crystal & space group & case & method & remark & εs & measured \\
\hline
hexagonal NaBC & P6_3/mmc & - & DFT-r2SCAN & - & 11 & - \\
MgBr2 & I-42d & - & DFT-r2SCAN & - & 4 & - \\
BaV2PdO8 & P-3 & - & DFT-r2SCAN & - & 12 & - \\
Mg2CdZn3O6 & P3m1 & - & DFT-r2SCAN & - & 18 & - \\
tetragonal Ba2HFBr2 & P-4m2 & - & DFT-r2SCAN & - & 9 & - \\
monoclinic BaSrAg2S2Se & Cm & pressure: 1 GPa & DFT-r2SCAN & - & 12 & - \\
trigonal KInW2O8 (potassium indium tungstate) & P-3m1 & - & DFT-PBEsol & - & 7 & - \\
orthorhombic MgZn3S3Se & Amm2 & -2% biaxial strain parallel to (001) & DFT-PBEsol & - & 9 & - \\
tetragonal Ba2H2BrI & P4mm & - & DFT-r2SCAN & - & 10 & - \\
alpha-magnesium sesquicarbide & - & - & r²SCAN+D3(BJ)-ATM & - & 10 & - \\
hexagonal La2SeSHF & P-6m2 & (2,2) superlattice & DFT-r2SCAN & - & 17 & - \\
tetragonal KClF & I4/mmm & - & DFT-PBEsol & - & 8 & - \\
monoclinic PbSnSSe & Cm & - & DFT-r2SCAN & doubtful & 35 & - \\
rhombohedral Mg3Sb2O8 & R-3m & - & DFT-PBEsol & - & 11 & - \\
tetragonal CdZnSnSe4 (cadmium zinc tin selenide) & I-4 & +1% biaxial strain parallel to (001) & DFT-r2SCAN & - & 10 & - \\
orthorhombic tridymite (SiO2) & C2221 & - & DFT-r2SCAN & - & 4 & SiO2 (amorphous, quartz glass): static permittivity = 3.8 \\
monoclinic HgMoO4 (mercury(II) molybdate) & C2/c & +0.8% uniaxial strain parallel to [100] & DFT-PBEsol & - & 13 & - \\
YInO3 & Pnma & +2.25% shear strain between [001] and [010] & DFT-r2SCAN & - & 37 & unstrained YInO3 (P63cm): static permittivity = 10 (295 K, impedance spectroscopy) \\
CsLaSe2O8 & P-3m1 & - & DFT-PBEsol & - & 8 & - \\
KBiTe2 & R3m & at 3 GPa & DFT-PBEsol & - & 25 & - \\
monoclinic Ac2NTeI & C2/m & - & DFT-PBEsol & doubtful & 14 & - \\
rhombohedral LaLuO3 (lanthanum lutetium oxide) & R-3 & - & DFT-r2SCAN & - & 19 & LaLuO3 (perovskite, Pnma): static permittivity = 22 (single crystal) \\
tetragonal RbMgH2F & P4/mmm & +1.5% uniaxial strain parallel to [110] & DFT-PBEsol & - & 9 & - \\
cubic BeZn3Te4 (beryllium zinc telluride) & P-43m & - & PBEsol+D3(BJ) & - & 10 & - \\